DFT results

compound & symmetry & system & theory & remark & result & lab value \\
\hline
C3IN & P21/m & 1.5 GPa & HSE06+D3 & - & cell parameter a 5.262 Å; b 6.280 Å; lattice parameter c 5.998 Å; ρ_calc 2.988 g cm⁻³; mean nearest-neighbour (NN) spacing 1.342 Å; minimum first-shell coordination distance d_min of C 1.159 Å & - \\
4H-SZn & P63mc & 5 GPa & r²SCAN & - & cell parameter a 3.734 Å; lattice parameter c 12.24 Å; ρ_calc 4.377 g cm⁻³; mean nearest-neighbour (NN) spacing 2.288 Å; minimum first-shell coordination distance d_min of S 2.286 Å; longest S bond length in the first coordination shell 2.292 Å & SZn (4H, P63mc) at ambient pressure: a = 3.814, c = 12.46 Å; SZn (β, hexagonal 6mm, P63mc) at ambient pressure: density = 4.1 g/cm³ (single crystal) \\
BiBrS & P21/m & under biaxial strain of -1.6% in the (100) plane & HSE06+D3 & - & cell parameter a 6.333 Å; b 4.027 Å; lattice parameter c 7.258 Å; ρ_calc 5.761 g cm⁻³; mean nearest-neighbour (NN) spacing 2.761 Å; minimum first-shell coordination distance d_min of S 2.631 Å & unstrained BiBrS (Pnma): density = 6.83 g/cm³ (298 K, X-ray) \\
SeSiY2 & I41/amd & - & r²SCAN & - & cell parameter a 5.810 Å; lattice parameter c 11.71 Å; ρ_calc 4.787 g cm⁻³; mean nearest-neighbour (NN) spacing 2.875 Å & - \\
SiTe2 & C2/c & - & r2SCAN+D3(BJ) & - & cell parameter a 9.703 Å; lattice parameter c 6.452 Å; ρ_calc 4.512 g cm⁻³; mean nearest-neighbour (NN) spacing 2.522 Å; average distance between Te and its 2 nearest neighbours 2.523 Å & SiTe2 (phase not stated): density = 4.39 g/cm³ \\
O2S & P1 & - & HSE06+D3 & doubtful: two programs disagree under rVV10 & cell parameter a 4.067 Å; b 5.093 Å & - \\
InGaAlAs3 & P3m1 & - & r²SCAN & - & cell parameter a 4.109 Å; lattice parameter c 10.11 Å; ρ_calc 4.900 g cm⁻³; mean nearest-neighbour (NN) spacing 2.482 Å & - \\
Be3MgSeTe3 & R3m & - & HSE06 & - & cell parameter a 4.013 Å; lattice parameter c 40.37 Å; ρ_calc 4.540 g cm⁻³; mean nearest-neighbour (NN) spacing 2.405 Å; minimum first-shell coordination distance d_min of Mg 2.667 Å; longest Mg bond length in the first coordination shell 2.788 Å & - \\
AlB5N6 & P3m1 & under biaxial strain of +0.75% in the (0001) plane & r²SCAN & - & cell parameter a 2.665 Å; lattice parameter c 13.13 Å; ρ_calc 3.396 g cm⁻³; mean nearest-neighbour (NN) spacing 1.576 Å; minimum first-shell coordination distance d_min of N 1.529 Å; longest N bond length in the first coordination shell 1.629 Å & - \\
rutile TiO2 & P42/mnm & - & HSE06 & - & cell parameter a 4.581 Å; lattice parameter c 2.944 Å; ρ_calc 4.293 g cm⁻³; mean nearest-neighbour (NN) spacing 1.938 Å; average distance between Ti and its 6 nearest neighbours 1.952 Å & a = 4.594, c = 2.958 Å (rutile, 298 K), density = 4260 kg/m³ (rutile, 298 K) \\
CuGaRhTi & F-43m & under biaxial strain of +1.2% in the (111) plane & r²SCAN & - & cell parameter a 6.073 Å; ρ_calc 8.428 g cm⁻³; mean nearest-neighbour (NN) spacing 2.579 Å; minimum first-shell coordination distance d_min of Ga 2.568 Å; longest Ga bond length in the first coordination shell 2.650 Å; strain component in the direction normal to (111) -0.958 % & - \\
zinc blende AsGa & F-43m & - & r²SCAN & - & cell parameter a 5.667 Å; ρ_calc 5.279 g cm⁻³; mean nearest-neighbour (NN) spacing 2.454 Å; minimum first-shell coordination distance d_min of As 2.454 Å; longest As bond length in the first coordination shell 2.454 Å & a = 5.653 Å (cubic zinc blende, XRD peak at bulk reference position), density = 5.31 g/cm³ (crystalline) \\